A neutral Al-site vacancy in Ti₄CdAlC₂ in P-6m2 (32-atom cell, from the pure elements) was studied in PET-OMAD-S (machine-learned potential), where its formation energy equals 2.51 eV. Within DFT (PBE), Ge substituting for B in KBBF (KBe2BO3F2) in R32 (1 in 4) is found to have a lattice constant a of 4.529 Å, a lattice constant c of 19.52 Å, a mean distance from the doped site to its 3 nearest neighbours of 1.782 Å and a change in volume per atom of 3.344 %. Pd5Ni in P-3m1 was studied in MEAM (force field) (remark: without LO-TO splitting), where its highest zone-center phonon frequency equals 226 cm-1. When MgO (Fm-3m) is measured, the band gap is 7.8 eV (direct). Within DFT (PBE), magnesium oxide is found to have a calculated band gap of 4.51 eV. a (010)-oriented zinc germanium nitride surface in P2₁/c (9.6 Å film) was studied in RPBE, where its electron affinity equals 3.95 eV. a (001)-oriented fcc nickel hydride surface (9.3 Å film) was studied in WC (remark: doubtful), where its density of states within about 0.2 eV of the Fermi level equals 0.535 states/eV per atom. Within DFT (PBE), Sb replacing Pt in LiPtF₆ in R-3 (1 in 4) (remark: doubtful) is found to have a density of states within about 0.4 eV of the Fermi level of 0.471 states/eV per atom. ordered Ta₀.₅Nb₀.₅Se₄ in P422 was studied in DFT (PBE), where its density of states within about 0.4 eV of the Fermi level equals 0.271 states/eV per atom and its energy of mixing from TaSe4 and NbSe4 in the P4/mcc structure equals -0.807 meV/atom. A neutral C-site vacancy (3-fold site) in GeSi₃C₃Sn in Pmm2 (32-atom cell) was studied in DFT (PBE), where its mean outward shift of the defect site's first shell of neighbours equals 0.059 Å and its largest shift of a host atom equals 0.247 Å. Within DFT (PBE), ordered InAl₀.₅Ga₀.₅O₃ in R3 is found to have a lattice constant a of 5.265 Å and a lattice constant c of 13.80 Å. a (10-10)-oriented RuCu₂Al₆ surface in P-3m1 (7.1 Å film) was studied in PET-MAD-S 1.6 (machine-learned potential), where its surface energy equals 1.63 J/m2. Zn replacing Mn in MgMn in Pm-3m (1 in 16) was studied in PET-OMat-S (machine-learned potential), where its substitution energy equals -0.75 eV. a (110)-oriented CoNi₂Cu₂ surface in I4/mmm (3.5 Å film) was studied in MACE-MPA-0 (machine-learned potential), where its surface energy equals 1.99 J/m2. Within CHGNet 0.3.0 (machine-learned potential), the (110) surface of Fe3Sn in Fm-3m (8.4 Å film) is found to have a surface energy of 0.65 J/m2. PdS in P42/mmc was studied in r2SCAN meta-GGA, where its bulk modulus equals 111 GPa. Within DFT-LDA, a two-dimensional structure of SnPt₂S₃Se₃ in Cm (2 layers) is found to have a cleavage energy of 0.37 J/m2. Within DFT (PBEsol), ordered Nb₀.₅Ta₀.₅TiO₄ in C2/m is found to have a calculated band gap of 0.00 eV. Si5GeC2Sn2 in Imm2 was studied in DFT (PBEsol), where its volume equals 18.2 Å³/atom. The (11-20) surface of hexagonal La2O2S in P-3m1 (8.0 Å film) was studied in HSE06@PBE, where its calculated smallest direct gap equals 3.966 eV. As replacing Se (site 2 of 4) in WSSe in P3m1 (8.33% As) was studied in r2SCAN+D3(BJ), where its lattice constant a equals 3.236 Å, its lattice constant c equals 25.29 Å, its mean distance from the doped site to its 3 nearest neighbours equals 2.521 Å and its change in volume per atom equals -0.506 %. Experiment gives GeSe2 (amorphous) an optical gap of 2.24 eV (298 K, approximate). Within GLLB-SC, GeSe2 in Fdd2 is found to have a calculated band gap of 2.78 eV. Within revTPSS, YScInN₃ in P2/m (remark: doubtful: it includes the strain energy of another functional's geometry) is found to have a formation energy of -1.16 eV/atom. Within DFT (PBE), the (010) surface of Ga3As2Sb in Imm2 (6.3 Å film) is found to have a mean distance to the nearest neighbour of 2.531 Å, a distance between the film's outermost nuclei of 4.639 Å and a shortest distance between two atoms of 2.496 Å. In the lab, undoped RbH (Fm-3m) shows a band gap of 4.91 eV (powder, optical transmission). Within rSCAN, Ba replacing Rb in NaCl-type rubidium hydride (1 in 27) is found to have a calculated widest gap near the Fermi level of 3.076 eV and a calculated gap between filled and empty levels of 0.000 eV.